DFT results

With PW91, we obtain for AlScYN3 in C2/m (remark: doubtful: it includes the strain energy of another functional's geometry) a ΔE vs. Imm2 order of -1.491 meV per atom.
Calculations on W2GeSi3 in Amm2 (+2% [100] uniaxial strain) with MACE-MPA-0 (machine-learned potential) yield an E_strained − E_unstrained of 8.655 meV per atom and a uniaxial normal stress (compression negative) of 9.829 GPa.
Calculations on CuLaOS in P4/nmm with r2SCAN meta-GGA (remark: doubtful: the result may have an error that comes from the set-up or the analysis) yield a CBM effective mass of 0.43 m_e.
Calculations on Nb2Hg2O7 pyrochlore (-0.5% biaxial strain parallel to (001)) with MACE-MPA-0 (machine-learned potential) yield a lowest zone-centre optic mode frequency (negative when imaginary) of -136.7 1/cm.
Calculations on MnW in Cmmm (applied [100]–[001] shear of +3.38%) with DFT (PBE) yield an average nearest-neighbor distance ⟨dNN⟩ of 2.541 Å, a distance from manganese to the closest atom in its first coordination shell of 2.541 Å and a maximum first-shell Mn–neighbour separation r_max of 3.138 Å.
Calculations on SiGe in P-6m2 (-0.8% [11-20] uniaxial strain) with GFN1-xTB (tight binding) yield an E_strained − E_unstrained of 0.543 meV per atom and a uniaxial normal stress (compression negative) of -0.942 GPa.
With DFT (PBEsol), we obtain for rock-salt SnP a bulk elastic modulus of 83 GPa.
Calculations on a two-dimensional structure of PtO2 (both in-plane lattice constants changed by +1.6%) with DFT (PBEsol) yield an electron affinity of 5.36 eV.
Calculations on cubic perovskite SnPbO3 in Pm-3m with DFT (PBEsol) yield a GH of 84.36 GPa, a Hill Young's modulus EH of 213.5 GPa, an elastic stiffness coefficient c11 of 285.0 GPa, an elastic stiffness coefficient c12 of 85.07 GPa and an elastic stiffness coefficient c44 of 75.32 GPa.
With r2SCAN meta-GGA, we obtain for a two-dimensional structure of GeSe (both in-plane lattice constants changed by +1%) (remark: doubtful) an ionization potential (IP) of 5.88 eV.
With r2SCAN meta-GGA, we obtain for InSn in Imma (remark: doubtful: the k-mesh, or the interpolation on it, may be too coarse) a density of states within about 0.4 eV of the Fermi energy of 0.457 states/eV per atom.
With DFT (PBEsol), we obtain for MgCo3O4 in Pmm2 (at 10 GPa) a net spin moment of 0.65 μ_B/atom.
With PET-OMat-S (machine-learned potential), we obtain for 211 MAX phase AlTi2C (under 12 GPa pressure) a mean atomic volume of 13.0 Å³ per atom.
With PET-OMat-S (machine-learned potential), we obtain for TaErP2Cl2 in R-3m (under 6 GPa pressure) a mean atomic volume of 18.8 Å³ per atom.
With PET-OMAD-S (machine-learned potential), we obtain for NbBiAs2I2 in Imm2 a mean atomic volume of 31.0 Å³ per atom.
With DFT (PBEsol), we obtain for NbP in F-43m a mean atomic volume of 21.1 Å³ per atom.
With DFT (PBE), we obtain for Mn3La2Ge2Si4 in Cmcm a net spin moment of 0.47 μ_B/atom.
With rigid-ion Morse (force field), we obtain for alpha-quartz GeO2 in P3121 (+0.75% [11-20] uniaxial strain) a mean atomic volume of 16.8 Å³ per atom. Experiment gives unstrained GeO2 (P3221) a volume of 13.53 Å³/atom (diffraction).
With rev-vdW-DF2, we obtain for Ga4Rh6YLa in P6/mmm a mean atomic volume of 17.5 Å³ per atom.
Calculations on half-Heusler SnAuSc with PET-OMAD-S (machine-learned potential) yield a polycrystalline P-wave velocity of 4.096 km/s, an isotropic aggregate VS of 2.191 km/s and a Debye temperature derived from elastic moduli of 260.0 K.
With DFT-LDA, we obtain for NaInS2 in R-3m a mean atomic volume of 19.9 Å³ per atom. When it is measured, the volume is 20.76 Å³/atom (diffraction).
With PET-OMAD-S (machine-learned potential), we obtain for SnC in P63mc (remark: without LO-TO splitting) an ω_max(Γ) of 642 1/cm.
With PBE+D3(BJ), we obtain for InB5N6 in P3m1 a density of states within about 0.4 eV of the Fermi energy of 0.140 states/eV per atom.
Calculations on ZrNb3Ti2N6 in P3m1 with DFT (PBEsol) yield a mean atomic volume of 10.3 Å³ per atom.
Calculations on Al4Mo6Nb5Ta in C2 with vdW-DF (remark: doubtful) yield a density of states within about 0.4 eV of the Fermi energy of 0.857 states/eV per atom.
With PET-OMat-S (machine-learned potential), we obtain for PdNiCoRuSi8 in R3m a mean atomic volume of 14.3 Å³ per atom.
With DFT (PBEsol), we obtain for Pb2Ir2O7 in Fd-3m ((111) in-plane biaxial strain of +2%, no out-of-plane cell relaxation) an E_strained − E_unstrained of 11.50 meV per atom and a mean in-plane normal stress in the tension-positive convention of 7.617 GPa.
Calculations on InAgClBr in Amm2 with DFT-LDA yield a CBM effective mass of 0.41 m_e.
Calculations on GeSi5 in P3m1 (at 3 GPa) with Tersoff (force field) yield a mean atomic volume of 19.8 Å³ per atom.
Calculations on stishovite (SiO2) in P42/mnm (-2.4% uniaxial strain along [110]) with DFT-LDA yield a mean atomic volume of 7.5 Å³ per atom. As measured, unstrained SiO2 (P42/mnm) has a volume of 7.75 Å³/atom (diffraction).
With PET-OMAD-S+D3(BJ) (machine-learned potential), we obtain for GeSi5N8 in I-4 (+1% biaxial strain parallel to (110)) a mean atomic volume of 9.9 Å³ per atom.
With DFT (PBE), we obtain for AgCs2SbI6 in P4/mmm (under 6 GPa pressure) a unit cell dimension a of 5.684 Å, a unit-cell edge length c of 11.35 Å, a mass density of 5.692 g/cm3 and an average nearest-neighbor distance ⟨dNN⟩ of 3.035 Å.